According to vdW-DF, In5AlP6 in P-4m2 (at 3 GPa) (remark: doubtful: the result may owe much to the strain of another method's geometry) has a hole effective mass (harmonic mean over directions) of 0.220 m_0.
At the DFT (PBE) level, LiGaS₂ in R3m shows a hole effective mass (harmonic mean over directions) of 0.631 m_0, a C11 of 87.51 GPa, a C12 of 70.89 GPa, a C13 of 18.74 GPa and a C33 of 111.2 GPa.
According to GFN1-xTB (tight binding), WS₂ in P6₃/mmc (+3.6% isotropic strain within the (0001) plane) has a hole effective mass (harmonic mean over directions) of 0.559 m_0, an E(ε) − E(0) of 30.72 meV atom⁻¹ and a mean in-plane stress (negative in compression) of 7.569 GPa. In experiments on WS2 (single layer, P63/mmc), the hole mass is 0.4 m_e (monolayer, film, 110 K, ARPES).
According to DFT (PBEsol), MgZn3O4 in Cm (-0.5% uniaxial strain along [001]) has a hole effective mass (harmonic mean over directions) of 0.621 m_0, an E(ε) − E(0) of 0.121 meV atom⁻¹ and a uniaxial stress σ (positive in tension) of -0.567 GPa.
At the DFT (PBEsol) level, LaSO in Cmce (+1.5% strain applied along the [100] axis) (remark: doubtful) shows a hole effective mass (harmonic mean over directions) of 0.831 m_0.
According to DFT (LDA), alpha-WO₃ in P4/nmm (-2% isotropic strain within the (001) plane) (remark: doubtful) has a hole effective mass (harmonic mean over directions) of 1.583 m_0.
At the DFT (PBEsol) level, CdHgZnS₃ in Imm2 shows a hole effective mass (harmonic mean over directions) of 0.198 m_0, an isotropic shear modulus μ (Hill approximation) of 20.67 GPa, an E_VRH of 56.15 GPa, an isotropic Poisson ratio (VRH) of 0.358 and a polycrystalline longitudinal sound velocity of 4.051 km s⁻¹.
At the vdW-DF-cx level, Y₂GeSiO₇ in Cm (+1.5% strain applied along the [001] axis) (remark: doubtful) shows a hole effective mass (harmonic mean over directions) of 3.572 m_0.